AM05 run on ordered Mg0.5Cd0.5Te0.5S0.5 (space group Cm) finished: cell volume per atom = 28 Å^3/atom
HSE06 run on Ag1 Au2 Cu2 (space group C2/c), under biaxial strain of -0.75% in the (001) plane finished: average DOS within approximately ±0.2 eV of the Fermi level = 0.216 states/eV per atom, energy difference ΔE with respect to the unstrained lattice = 0.996 meV atom⁻¹, mean biaxial stress (tension positive) = -1.535 GPa
r²SCAN run on ordered Sr2Sb0.75As0.25 (space group Amm2) finished: maximum zone-centre phonon frequency ω_max of the modelled cell = 158.9 cm⁻¹, ΔH_mix relative to Sr2Sb (I4/mmm) and Sr2As (I4/mmm) = 8.096 meV atom⁻¹
WC run on Al1 Ni1 Ru1 Ti1 (space group P4mm) finished: computed band gap Eg = 0.0 eV
PBEsol+DMFT run on Ag1 Al2 Ru3 Ti2 (space group I-4m2) finished: maximum PM-phase persistent d-shell moment = 0.094 μ_B, highest instantaneous on-site magnetic moment of the d electrons = 1.547 μ_B, quasiparticle mass enhancement = 1.119
r²SCAN run on Ag2 Y1 Zn2 (space group I4/mmm) (remark: without LO-TO splitting) finished: highest phonon wavenumber at q = 0 (without LO–TO splitting) = 230 cm⁻¹
N12 run on Ga1 O6 Y3 (space group Cmc2_1), external pressure of 8 GPa finished: cell volume per atom = 12 Å^3/atom
MACE-MPA-0 (machine-learned potential) run on Au4 Mo1 Ru4 Ta3 (space group Imm2) finished: modulus of rigidity (Hill average) = 51.41 GPa, E_VRH = 141.7 GPa, maximum zone-centre phonon frequency ω_max of the modelled cell = 169.2 cm⁻¹, polycrystalline Poisson's ratio ν (Hill average) = 0.378, longitudinal wave velocity of the polycrystalline aggregate = 4.114 km/s, aggregate shear-wave velocity VS = 1.820 km/s
BLYP run on Al2 Co1 Fe1 Mn2 (space group I4/mmm) (remark: doubtful: it includes the strain energy of another functional's geometry) finished: ΔH_mix relative to FeCo3Al2 (P4/mmm) and FeMn3Al2 (P4/mmm) = 42.38 meV atom⁻¹
PBEsol run on FeVO4 (iron orthovanadate) (space group F222), in the FeNbO4 lattice finished: net magnetization = 0.0 μB per atom
B1WC run on Ga1 N3 Sc2 (space group Pmmn), in the Sc2AlN3 lattice finished: computed band gap Eg = 1.7 eV
PBEsol run on Pt3 Rh1 Zn4 (space group P4/mmm) finished: lowest optical-branch frequency at the BZ center (negative for an imaginary mode) = 69.38 cm⁻¹
SevenNet-0 (machine-learned potential) run on B1 Cd1 Mg2 N3 (space group P6_3/mmc) finished: E_f = -0.6 eV per atom
r²SCAN run on Cu1 La2 Si1 (space group Fm-3m) finished: cell volume per atom = 25 Å^3/atom
HSE06 run on wurtzite aluminium arsenide (space group P6_3mc), external pressure of 3 GPa finished: computed band gap Eg = 2.4 eV [experiment: AlAs (F-43m) at ambient pressure: band gap = 2.16 eV]
PBEsol run on C2 Mo2 V1 (space group R-3m), in the Ta2VC2 lattice finished: bulk resistivity at room temperature = 44 μΩ cm